Calculated properties

Compound; Symmetry; System; measured; Theory; Result
HfSe4Ti; #12; 2D sheet, 2-layer slab; -; r²SCAN+D3(BJ); energy of cleavage 0.4 J m⁻²
tin disulfide; #166; 2D sheet, 1L; bulk SnS2 (P-3m1): smallest direct gap = 2.88 eV (optical measurement); DFT (LDA); calculated E_g^dir 1.827 eV
IrPt3; #129; -; -; DFT (PBEsol); D(E) averaged from about 0.2 eV below to about 0.2 eV above E_F 1.445 states/eV per atom
Mo3Nb3Si2; #155; -; -; DFT (r2SCAN); average volume per atom 15 Å^3/atom
AlLa2Si; -; (110)-cut slab, ≈10-Å-thick layer with the outermost La substituted by Y, indices in the ordered crystal's lattice basis; -; hybrid DFT (HSE06); electron work function 3.1 eV
L12 Rh3Ti (111) surface; -; 13.2 Å thick layer; bulk Rh3Ti (Pm-3m): band gap = 0 eV (a metal, no gap); hybrid DFT (HSE06); calculated band gap 0.0 eV
titanite-type AlCaFO4Si; -; Bi-on-Si substitution (Bi_Si), 1 in every 4 substituted; -; r²SCAN+rVV10; "calculated widest DOS gap near the Fermi level E_F 2.696 eV; calculated E_gap (HOMO-LUMO) 0.679 eV"
Al6Ru5; #12; Ni-on-Al substitution (Ni_Al) (13-fold site), 1 in every 18 substituted; -; PET-OMat-S (machine-learned potential); substitution energy E_sub 1.9 eV